First-principles data

[rVV10] C4H2N2S4 in #14, under 4.5 GPa pressure: average volume per atom = 12.4 Å^3/atom
[r2SCAN+SOC] BaZrP2 in #166: DOS near EF (about ±0.2 eV) = 0.135 states/eV per atom
[MACE-MPA-0 (machine-learned potential)] Mg3HfIr8 in #156: average volume per atom = 16.4 Å^3/atom
[LAK] TiAu4 in #87 (remark: doubtful: it includes the strain energy of another functional's geometry): enthalpy of formation = -0.17 eV atom⁻¹
[r²SCAN] YbH4N2 in #141: me* = 0.42 m_e
[BLYP] SrLaZn2Si2 in #164, +2.25% (0001) biaxial strain: average volume per atom = 25.3 Å^3/atom
[PET-OMat-S (machine-learned potential)] Ga4Al3N4As3 in #44: VRH shear modulus G = 53.18 GPa, Young's modulus (Voigt–Reuss–Hill average) = 137.2 GPa, polycrystalline Poisson's ratio ν (Hill average) = 0.290, Vickers hardness (empirical model) = 8.030 GPa, speed of sound (longitudinal, polycrystalline) = 6.063 km/s, speed of sound (shear waves, polycrystal) = 3.297 km/s
[r2SCAN+D3(BJ)] Lu3CuO6 in #2 (remark: doubtful: it includes the strain energy of another functional's geometry): enthalpy of formation = -3.11 eV atom⁻¹
[rev-vdW-DF2] Sb2O3 in #11: calculated lowest direct band-gap energy E_dir = 2.896 eV; vs measured: Sb2O3 (orthorhombic, Pccn): optical gap 3.3 eV
[GGA-PBEsol] TaV3O8 in #148, constrained to the TaIr3O8 lattice: calculated band-gap energy = 0.00 eV
[r2SCAN+D3(BJ)] C14N2H6SeS in #1, under 4.5 GPa pressure: longest center-to-vertex distance in the Se coordination polyhedron = 1.889 Å, relative volume change = -17.72 %
[HSE06+D3(BJ)] C3H3N3S3 in P-1, at 1 GPa: lowest q = 0 optical phonon frequency ν_opt (minus sign if imaginary) = 22.28 1/cm
[GGA-PBEsol] Co2Pt2PdNi in #99: DOS near EF (about ±0.2 eV) = 1.099 states/eV per atom, spin polarisation in the vicinity of the Fermi level = -59.92 %, largest local spin magnetic moment μ_spin = 1.890 μB
[r²SCAN] Ti3Nb2C4 in #12: average volume per atom = 11.7 Å^3/atom
[GGA-PBEsol] NbIr2Al5 in #139: average volume per atom = 14.8 Å^3/atom
[GGA-PBEsol] YScCu2O2Se2 in #99: mh* (harmonic average over directions) = 0.512 m_e
[r²SCAN] Hf4Zn2Ga5 in #10: enthalpy of formation = -0.40 eV atom⁻¹
[LDA] MgTaRuIr in #216: average volume per atom = 14.6 Å^3/atom
[HSE03] beta-WB, -1.2% (001) biaxial strain: DOS near EF (about ±0.2 eV) = 0.317 states/eV per atom, average electron speed at the Fermi level = 7.984 10⁵ m/s, E_strain = 6.424 meV/atom, average of the two in-plane principal stresses (tension taken as positive) = -8.331 GPa
[HSE06] Ba2ScFeO6 in #123, up-up-down spin configuration: largest local spin magnetic moment μ_spin = 3.181 μB
[WC+U] thortveitite-type Mn2V2O7: largest local spin magnetic moment μ_spin = 4.407 μB; vs measured: Mn2V2O7 (alpha, triclinic, P-1): ordered moment 5.19 μB (single crystal, for Mn, 4 K, single-crystal neutron diffraction refinement)
[GGA-PBEsol] Au2SnSb in #123, uniaxially strained by -1.6% along [110]: calculated band-gap energy = 0.00 eV
[LDA] YSi3 in #221: bulk modulus = 96 GPa
[GGA-PBEsol] SrBaBi in #139: calculated band-gap energy = 0.00 eV
[PBEsol+SOC] AmO2 in #225, +2.25% (001) biaxial strain: largest local spin magnetic moment μ_spin = 4.872 μB, largest absolute orbital contribution to an atom's magnetic moment = 1.668 μB
[r²SCAN] Zr2Al2C3 in #12 (remark: doubtful): cell parameter a = 10.99 Å
[GGA-PBEsol] Ba2ZrS2Te2 in #139, uniaxially strained by +3% along [001]: average volume per atom = 31.1 Å^3/atom
[GGA-PBEsol] ordered Mg0.2Cd0.6Zn0.2S0.6Se0.4 in #8, Cm atomic arrangement with 42% mixed pairs (remark: doubtful: it relaxed to a cell whose proportions differ from the given one's by over 8%): average volume per atom = 24.3 Å^3/atom
[PET-OMat-S (machine-learned potential)] Ti4CoNi3Si4 in #6, uniaxially strained by -3% along [010]: E_strain = 5.303 meV/atom, longitudinal stress in uniaxial tension (+) or compression (−) = -4.250 GPa
[OFR2] Na2CaGe in #225: average volume per atom = 23.0 Å^3/atom
[r²SCAN] Ta2SnSe4 in #44, +1.2% (100) biaxial strain: average volume per atom = 24.5 Å^3/atom
[r²SCAN] InAl2P2Sb in #44: average volume per atom = 24.8 Å^3/atom